Simulation summary

Q: What does DFT-PBEsol give for elpasolite caesium silver antimony chloride?
A: The length of lattice vector a is 10.567 Å.
When it is measured, a = 10.701 Å (powder X-ray diffraction).

Q: What does DFT-PBEsol give for MgS (space group F-43m)?
A: The length of lattice vector a is 5.654 Å.
In the lab, it shows a = 5.62 Å (zincblende).

Q: What does DFT-PBEsol give for BaCuTeF (space group P4/nmm)?
A: The length of lattice vector a is 4.360 Å and the unit-cell parameter c is 9.272 Å.
Experimentally, BaCuTeF (P4/nmm) has a = 4.43, c = 9.371 Å (cell quoted from ICSD entry 245624).

Q: What does AM05 give for olivine-type cadmium orthogermanate (space group Pnma)?
A: The length of lattice vector a is 11.227 Å, the b is 6.585 Å and the unit-cell parameter c is 5.214 Å.
Experiment gives Cd2GeO4 (Pnma) a = 11.12, b = 6.57, c = 5.19 Å (diffraction, on the paper's own axes).

Q: What does DFT-r2SCAN give for β-brass (CuZn) (space group Pm-3m)?
A: The length of lattice vector a is 2.919 Å.
Measurements on CuZn (Pm-3m) find a = 2.95 Å (β' (β-brass), CsCl type, 298 K).

Task: estimate the optB86b-vdW result for orthorhombic yttrium(III) fluoride.
Answer: length of lattice vector a 6.365 Å, b 6.880 Å and unit-cell parameter c 4.402 Å
As measured, it has a = 6.353, b = 6.85, c = 4.393 Å (diffraction, on the paper's own axes).

Task: estimate the HSE06+D3 result for M'-yttrium orthotantalate (space group P2/c).
Answer: length of lattice vector a 5.081 Å, b 5.392 Å, unit-cell parameter c 5.262 Å and unit-cell angle β 96.54 °
As measured, YTaO4 (P2/c) has a = 5.295, b = 5.46, c = 5.108 Å (M' monoclinic, 300 K, P2/a setting, powder XRD, on the paper's own axes).

Task: estimate the DFT-r2SCAN result for Ba2YInTe5 (space group Cmc2_1).
Answer: length of lattice vector a 4.568 Å, b 20.480 Å and unit-cell parameter c 14.323 Å
In the lab, Ba2YInTe5 (Cmc21) shows a = 4.514, b = 20.087, c = 14.093 Å (153 K, X-ray diffraction, on the paper's own axes).

Task: estimate the r2SCAN+rVV10 result for GdPd (space group Cmcm).
Answer: length of lattice vector a 3.749 Å, b 10.610 Å and unit-cell parameter c 4.519 Å
Experiment gives it a = 3.736, b = 10.55, c = 4.548 Å (diffraction, on the paper's own axes).

Q: What does vdW-DF-cx give for Li2B4O7 (space group I41cd)?
A: The length of lattice vector a is 9.478 Å and the unit-cell parameter c is 10.300 Å.
Measurements on Li2B4O7 (I41cd) find a = 9.47 Å.

Q: What does HSE06+D3 give for AuCu3-type TmPt3?
A: The length of lattice vector a is 3.986 Å.
In the lab, it shows a = 4.04 Å (diffraction).

Task: estimate the PBE+D3 result for KF (potassium fluoride) (space group Fm-3m).
Answer: length of lattice vector a 5.346 Å
As measured, it has a = 5.35 Å (single crystal).

Task: estimate the HSEsol result for LiGaO2 (space group Pna21).
Answer: length of lattice vector a 5.362 Å, b 6.312 Å and unit-cell parameter c 4.968 Å
As measured, it has a = 5.402, b = 6.372, c = 5.007 Å (orthorhombic wurtzite-like, 300 K, Pna21 setting, on the paper's own axes).

Q: What does BEEF-vdW give for perovskite BaZrS3 (space group Pnma)?
A: The length of lattice vector a is 7.162 Å, the b is 10.068 Å and the unit-cell parameter c is 7.068 Å.
Experiment gives BaZrS3 (Pnma) a = 7.076, b = 9.991, c = 7.027 Å (single crystal, 296 K, single-crystal X-ray diffraction, on the paper's own axes).

Q: What does revPBE give for In(OH)3 (space group R-3)?
A: The length of lattice vector a is 11.593 Å and the unit-cell parameter c is 7.024 Å.

Task: estimate the vdW-DF2 result for hexagonal La2O2S (space group P-3m1).
Answer: length of lattice vector a 4.141 Å and unit-cell parameter c 7.126 Å
In the lab, La2O2S (P-3m1) shows a = 4.062, c = 6.943 Å (hexagonal).